First-principles data

Crystal  Space group  Case  Functional  Remark  Result  measured
monoclinic BiSbS<sub>3</sub>  Cm  -  PBE+D3(BJ)  -  electron band mass 0.23 m_e  -
monoclinic Ta<sub>3</sub>Mo<sub>2</sub>C<sub>5</sub>  C2/m  -  PBEsol  -  density of states within about 0.4 eV of the Fermi energy 0.386 states/eV per atom  -
trigonal tellurium  P3<sub>2</sub>21  (0001) surface plane, film thickness 4.0 Å  PBEsol  -  E<sub>surf</sub> 0.61 J/m^2  -
hexagonal WTiSi<sub>2</sub>  P-6m2  Hf at the W position, 1 of 9 replaced  r2SCAN  -  density of states within about 0.4 eV of the Fermi energy 0.479 states/eV per atom  -
monoclinic YNbO<sub>4</sub> (yttrium niobate)  P2<sub>1</sub>  (100) surface plane, film thickness 10.2 Å  r2SCAN  -  ionization energy 7.06 eV  -
tetragonal IrO<sub>2</sub> (iridium oxide)  P4<sub>2</sub>/mnm  neutral O vacancy defect, O-rich case, periodic cell with 24 atoms  SevenNet-0 (machine-learned potential)  -  energy of formation 3.14 eV  -
rhombohedral Cu<sub>3</sub>TaSeS<sub>3</sub>  R3m  -  PET-OMat-S (machine-learned potential)  -  ΔH<sub>f</sub> -0.61 eV per atom  -
orthorhombic K<sub>2</sub>PtS<sub>2</sub>  Immm  (010) surface plane, film thickness 10.3 Å  LDA  -  E<sub>surf</sub> 0.63 J/m^2  -
monoclinic ordered Ga<sub>0.8</sub>Al<sub>0.2</sub>As  Cm  neutral Ga vacancy defect (site 3 of 4), 30-atom cell, μ<sub>i</sub> = μ<sub>i</sub>(pure element)  PET-OMAD-S (machine-learned potential)  -  energy of formation 3.19 eV  -
orthorhombic TiWO<sub>5</sub>  Pmn2<sub>1</sub>  (100) surface plane, film thickness 3.8 Å  r2SCAN  -  conduction band minimum below the vacuum level 4.12 eV  -
orthorhombic Ta<sub>3</sub>Al<sub>5</sub>  Pmmm  neutral Al vacancy defect (site 3 of 4), Al-rich case, periodic cell with 32 atoms  PBEsol  doubtful: it includes the strain energy of another functional's geometry  energy of formation 1.69 eV  -
GeSi5  C2/m  -  PBEsol  -  lattice parameter a 14.39 Å; b-axis length 3.860 Å; cell length c 9.231 Å; angle β between the conventional lattice vectors a and c 106.0 degrees  -
monoclinic ordered Ge<sub>1.5</sub>Si<sub>1.5</sub>N<sub>4</sub>  Pm  Sb at the Ge position (site 2 of 3), 1 of 6 replaced  PBE+D3  doubtful: it includes the strain energy of another functional's geometry  substitution energy 4.04 eV  -
trigonal ordered In<sub>0.5</sub>Al<sub>0.5</sub>N  P3m1  (11-20) surface plane, film thickness 10.0 Å  r2SCAN  doubtful: it includes the strain energy of another functional's geometry  E<sub>surf</sub> 1.49 J/m^2  -
tetragonal SnPbS<sub>2</sub>  P4/mmm  Sb at the Pb position, 1 of 8 replaced  r2SCAN  -  lattice parameter a 4.161 Å; cell length c 5.883 Å; doped-site bond distance d<sub>avg</sub>, averaged over the 6 nearest neighbours 2.831 Å; relative change in volume per atom -0.872 %  -
trigonal ordered In<sub>0.5</sub>Ga<sub>0.25</sub>Al<sub>0.25</sub>P  P3m1  Hg at the Al position, 1 of 4 replaced  LDA  doubtful: it includes the strain energy of another functional's geometry  substitution energy 2.01 eV  -
graphite (carbon)  P6<sub>3</sub>/mmc  2D slab, thickness 1 layer  rev-vdW-DF2  -  work function φ 4.40 eV  C (graphene monolayer, P63/mmc): work function = 4.65 eV (monolayer, ultraviolet photoemission spectroscopy)
monoclinic ordered Hf<sub>0.5</sub>Ti<sub>0.5</sub>O<sub>2</sub>  C2/m  (100) surface plane, film thickness 5.1 Å  PBEsol  -  E<sub>surf</sub> 1.11 J/m^2  -
trigonal ordered CdS<sub>0.5</sub>Se<sub>0.5</sub>  P3m1  (11-20) surface plane, film thickness 8.4 Å  LDA  -  calculated direct gap E<sub>g</sub>,dir 1.576 eV  -
monoclinic WMo<sub>2</sub>Ni<sub>2</sub>  C2/m  (100) surface plane, film thickness 11.9 Å  PBE  -  work function φ 4.25 eV  -
tetragonal CaFe<sub>2</sub>PAs  I4mm  (100) surface plane, film thickness 7.7 Å  LDA  doubtful  work function φ 4.34 eV  -
monoclinic ordered GaTe<sub>0.25</sub>Se<sub>0.25</sub>S<sub>0.5</sub>  Cm  2D slab, 2L  r2SCAN+D3(BJ)  doubtful  ionization energy 5.79 eV  -
tetragonal KMgBi  P4/nmm  (100) surface plane, film thickness 9.7 Å  r2SCAN  -  ionization energy 3.53 eV  -
hcp Al  P63/mmc  (11-20) surface, 9.9 Å film  PBE  -  E<sub>surf</sub> 0.98 J/m^2  Al (Fm-3m): mean surface energy = 1.14 J/m² (in ultra high vacuum or helium)
Cs2ZrPAs  Immm  (100) surface, 10.4 Å film  PBE  -  E<sub>surf</sub> 0.19 J/m^2  -
trigonal Al<sub>3</sub>As<sub>2</sub>Sb  P3m1  neutral Sb vacancy defect (site 2 of 2), 36-atom cell, μ<sub>i</sub> = μ<sub>i</sub>(pure element)  RPBE+D3  doubtful: it includes the strain energy of another functional's geometry  energy of formation 3.08 eV  -
ZnHgTe2  R3m  (11-20) surface, 4.5 Å film  r2SCAN+rVV10  -  calculated direct gap E<sub>g</sub>,dir 2.016 eV  -
orthorhombic Fe<sub>3</sub>NiAs<sub>2</sub>  Pmn2<sub>1</sub>  -  MACE-MPA-0 (machine-learned potential)  -  ΔH<sub>f</sub> -0.10 eV per atom  -
trigonal ordered Mg<sub>0.5</sub>Cd<sub>0.5</sub>O  P3m1  -  HSE06  -  calculated band gap 2.24 eV  -
sudburyite (palladium antimonide)  P6<sub>3</sub>/mmc  (11-20) surface plane, film thickness 6.1 Å  optB88-vdW  doubtful: it includes the strain energy of another functional's geometry  E<sub>surf</sub> 1.00 J/m^2  -
FeB-type titanium monosilicide  Pnma  (100) surface plane, film thickness 6.5 Å  PBE  -  mean NN distance 2.451 Å; vertical distance between the film's topmost and bottommost nuclei 4.855 Å; shortest interatomic contact 2.385 Å  -
cubic ordered Ba<sub>0.5</sub>Ca<sub>0.5</sub>TaO<sub>3</sub>  Fm-3m  -  PBE  doubtful: it includes the strain energy of another functional's geometry  ΔH<sub>f</sub> -2.80 eV per atom  -